Simulation summary

- rutile MgF2 [P42/mnm]: PBEsol mean atomic volume 10.9 Å^3/atom; vs experimental value: volume = 10.88 Å³/atom (diffraction)
- ordered InAs0.125P0.125Sb0.75 [Imm2, no. 44], +1.5% uniaxial deformation along [100]: PET-OMAD-S (machine-learned potential) mean atomic volume 32.7 Å^3/atom
- layered LiNbO2: GLLB-SC directionally averaged hole effective mass (harmonic mean) 0.708 mₑ
- CuAlAsCl [R3m]: vdW-DF-cx electron band mass 0.20 mₑ
- HfTaNbC3 [P3m1], -2% uniaxial strain along [0001]: PBEsol DOS near E_F (about ±0.2 eV) 0.268 states/eV per atom
- HfMoNbN3 [Imm2, no. 44], P = 16 GPa: PBE theoretical bandgap energy 0.00 eV
- ordered W0.75Mo0.25S2 [Imm2, no. 44], (010) in-plane biaxial strain of -1%: PBE+D3(BJ) cell parameter a 3.121 angstrom, unit-cell parameter b 24.31 angstrom, length of lattice vector c 5.406 angstrom, ρ 7.319 g cm⁻³, mean nearest-neighbor separation 2.398 angstrom, minimum first-shell distance around Mo 2.395 angstrom
- EuFe3Al2 [P6/mmm, no. 191]: PBE+U mean atomic volume 16.4 Å^3/atom